DFT results

Crystal & Space group & System & Method & Volume [Å³ per atom] & measured \\
\hline
NbO-type WN & - & (001) biaxial strain, ε = +1% & MACE-MPA-0 (machine-learned potential) & 12.0 & unstrained WN (P-6m2): volume 10.23 Å³/atom (diffraction) \\
rhombohedral AlZr₂B₆ & R-3m, no. 166 & - & BEEF-vdW & 9.8 & - \\
tetragonal Au₄V & I4/mmm, no. 139 & - & PBEsol & 16.2 & - \\
hexagonal InPt₅ & P-62m, no. 189 & (0001) biaxial strain, ε = -1.6% & mBEEF & 15.2 & - \\